Computed values

When Cu2ZnNiO5 (No. 12) is calculated with r2SCAN+U, the largest site-resolved magnetic moment is 1.52 μB, the μ0M is 0.26 T and the absolute spin polarisation at the Fermi level is 100 %.

When Ba2SmMgN3 (No. 156) is calculated with r2SCAN meta-GGA (remark: 4f moments left out; the magnetic order is undecided), the largest site-resolved magnetic moment is 0.14 μB, the μ0M is 0.01 T and the absolute spin polarisation at the Fermi level is 8 %.

When Co2Si3O8 (No. 24) is calculated with r2SCAN meta-GGA, the largest site-resolved magnetic moment is 2.37 μB, the μ0M is 0.00 T and the energy of the lowest non-ferromagnetic order relative to the ferromagnetic state is -74 meV per magnetic atom.

We ran r2SCAN meta-GGA on CoZn (No. 11) and found that its largest site-resolved magnetic moment is 1.85 μB, its μ0M is 0.00 T, its absolute spin polarisation at the Fermi level is 0.00 % and its energy of the lowest non-ferromagnetic order relative to the ferromagnetic state is -37.8 meV per magnetic atom.

When CuMgMnPtSe4 (No. 164) is calculated with r2SCAN+rVV10 (remark: the magnetic order is undecided), the largest site-resolved magnetic moment is 4.40 μB, the μ0M is 0.07 T, the absolute spin polarisation at the Fermi level is 15 % and the energy of the lowest non-ferromagnetic order relative to the ferromagnetic state is -125 meV per magnetic atom.

We ran r2SCAN meta-GGA on CoInSn2 (P21/m) (remark: the magnetic order is undecided) and found that its largest site-resolved magnetic moment is 1.14 μB, its μ0M is 0.12 T, its absolute spin polarisation at the Fermi level is 11 % and its energy of the lowest non-ferromagnetic order relative to the ferromagnetic state is 2 meV per magnetic atom.

When Cr2Mo2Te5 (P-1) is calculated with r2SCAN+rVV10 (remark: the magnetic order is undecided), the largest site-resolved magnetic moment is 3.69 μB, the μ0M is 0.38 T, the absolute spin polarisation at the Fermi level is 41 % and the energy of the lowest non-ferromagnetic order relative to the ferromagnetic state is 0.0 meV per magnetic atom.

We ran HSE06+D3 on FeHfZrS5 (No. 14) and found that its largest site-resolved magnetic moment is 3.26 μB and its μ0M is 0.00 T.

When Mn2Pt (Cmcm) is calculated with r2SCAN meta-GGA, the largest site-resolved magnetic moment is 3.93 μB, the μ0M is 0.00 T, the absolute spin polarisation at the Fermi level is 0.00 % and the energy of the lowest non-ferromagnetic order relative to the ferromagnetic state is -264 meV per magnetic atom.

We ran r2SCAN+U on NaCoTaO4 (No. 1) (remark: the magnetic order is undecided) and found that its largest site-resolved magnetic moment is 2.58 μB, its μ0M is 0.05 T and its energy of the lowest non-ferromagnetic order relative to the ferromagnetic state is -34 meV per magnetic atom.

We ran r2SCAN meta-GGA on V6Mo13N20 (No. 162) (remark: the magnetic order is undecided) and found that its largest site-resolved magnetic moment is 1.82 μB, its μ0M is 0.04 T and its absolute spin polarisation at the Fermi level is 14 %.

We ran r2SCAN+U on Ca2MoO4 (No. 61) and found that its largest site-resolved magnetic moment is 1.06 μB, its μ0M is 0.00 T and its energy of the lowest non-ferromagnetic order relative to the ferromagnetic state is -43 meV per magnetic atom.

We ran r2SCAN+U on TiTc2O6 (No. 60) and found that its largest site-resolved magnetic moment is 1.57 μB, its μ0M is 0.00 T and its energy of the lowest non-ferromagnetic order relative to the ferromagnetic state is -127 meV per magnetic atom.

When V2O(PO4) (No. 15) is calculated with PBE0, the largest site-resolved magnetic moment is 2.19 μB, the μ0M is 0.13 T and the energy of the lowest non-ferromagnetic order relative to the ferromagnetic state is -34 meV per magnetic atom. In experiments on it, the ordered moment is 1.2 μB (single crystal, for V, 4 K, single-crystal neutron diffraction). In experiments on VP0.5O2.5 (alloy, C2/c), the saturation moment per atom is 0.0675 μB (2 K, magnetisation).

When ZrWO4 (No. 13) is calculated with r2SCAN meta-GGA, the largest site-resolved magnetic moment is 0.77 μB, the μ0M is 0.00 T and the energy of the lowest non-ferromagnetic order relative to the ferromagnetic state is -6 meV per magnetic atom.

When MnTe2 (No. 164) is calculated with r2SCAN meta-GGA, the largest site-resolved magnetic moment is 3.69 μB, the μ0M is 0.44 T, the absolute spin polarisation at the Fermi level is 69 % and the energy of the lowest non-ferromagnetic order relative to the ferromagnetic state is 56.2 meV per magnetic atom. When MnTe2 (cubic, Pa-3) is measured, the ordered moment is 5 μB (for Mn, 4.2 K).

When Ba(O2)Cl (No. 115) is calculated with r2SCAN meta-GGA (remark: the magnetic order is undecided), the largest site-resolved magnetic moment is 0.32 μB, the μ0M is 0.13 T and the energy of the lowest non-ferromagnetic order relative to the ferromagnetic state is 0.0 meV per magnetic atom.

We ran r2SCAN meta-GGA on SmMnGaAlGe (No. 129) (remark: 4f moments left out) and found that its largest site-resolved magnetic moment is 3.64 μB, its μ0M is 0.00 T, its absolute spin polarisation at the Fermi level is 0.00 % and its energy of the lowest non-ferromagnetic order relative to the ferromagnetic state is -95 meV per magnetic atom.

We ran r2SCAN+rVV10 on Cr2SnSe5 (No. 70) and found that its largest site-resolved magnetic moment is 2.95 μB, its μ0M is 0.00 T and its energy of the lowest non-ferromagnetic order relative to the ferromagnetic state is -6.6 meV per magnetic atom.

When NbWMn4 (No. 216) is calculated with r2SCAN meta-GGA, the largest site-resolved magnetic moment is 2.89 μB, the μ0M is 0.00 T, the absolute spin polarisation at the Fermi level is 0.00 % and the energy of the lowest non-ferromagnetic order relative to the ferromagnetic state is -90 meV per magnetic atom.

We ran r2SCAN+rVV10 on ZnNbF6 (P-1) (remark: the magnetic order is undecided) and found that its largest site-resolved magnetic moment is 0.49 μB, its μ0M is 0.00 T and its energy of the lowest non-ferromagnetic order relative to the ferromagnetic state is -1 meV per magnetic atom.

When Ti2VCoZnSi (P21/m) is calculated with r2SCAN meta-GGA, the largest site-resolved magnetic moment is 1.08 μB, the μ0M is 0.00 T and the absolute spin polarisation at the Fermi level is 0.00 %.

We ran r2SCAN+U on RbCoO2 (C2/c) and found that its largest site-resolved magnetic moment is 2.73 μB, its μ0M is 0.14 T and its energy of the lowest non-ferromagnetic order relative to the ferromagnetic state is -246 meV per magnetic atom.

We ran r2SCAN+U on LaV3O6 (No. 20) and found that its largest site-resolved magnetic moment is 1.49 μB, its μ0M is 0.00 T and its energy of the lowest non-ferromagnetic order relative to the ferromagnetic state is -66 meV per magnetic atom.